* Ba2TiSnO6 (Fm-3m): GGA-PBE calculated band gap 2.69 eV
* Ba2ScTaO6 (Pmm2): HSE calculated band gap 2.47 eV; vs experiment: Ba2ScTaO6 (Fm-3m): band gap = 4.66 eV (powder, diffuse reflectance)
* ordered W0.75Mo0.25S2 (Imm2), under biaxial strain of +2.25% in the (010) plane, other dimensions fixed: GFN1-xTB (tight binding) calculated band gap 0.97 eV; vs experiment: W0.75Mo0.25S2 (alloy, P63/mmc): band gap = 2.27 eV (1 layer, 300 K, scanning tunnelling spectroscopy)
* cubic ZrO2 (Fm-3m), at 3 gigapascals: HSE calculated band gap 5.01 eV; vs experiment: ZrO2 (cubic fluorite, Fm-3m) at ambient pressure: band gap = 5.8 eV (indirect)
* ordered W0.5Mo0.5Se2, nanosheet, uniaxially strained by +2.4% along a shortest lattice vector: HSE06@PBE calculated band gap 2.00 eV
* AgGaSn (I4mm), same cell size and shape as CuGaSn: GGA-PBEsol calculated band gap 0.00 eV
* KAg2NbS4 (I-42m): LDA calculated band gap 0.84 eV
* NaBaTiBiO6 (F-43m), +2% uniaxial strain along [001]: HSE calculated band gap 1.84 eV
* NaHF2 (R-3m): r2SCANh calculated band gap 8.78 eV
* GeTiO3 (R-3): GGA-PBEsol calculated band gap 1.06 eV
* La2Pd3IrSi4 (P4mm): GGA-PBE calculated band gap 0.00 eV
* Pb4Zr2Sb2O13 (Imm2), at 9 gigapascals: GGA-PBE calculated band gap 1.55 eV
* rutile-type FeF2, +2% equibiaxial strain in (001): HSE calculated band gap 3.64 eV
* ordered In0.25Ga0.25Al0.5N (P3m1), +2% equibiaxial strain in (11-20): HSE06@PBE calculated band gap 1.80 eV
* InSb3Te6 (Cm), +1.8% [001]/[010] shear strain: r2SCAN+D3(BJ) calculated band gap 0.21 eV
* TlInNP (R3m): r2SCAN+SOC calculated band gap 0.00 eV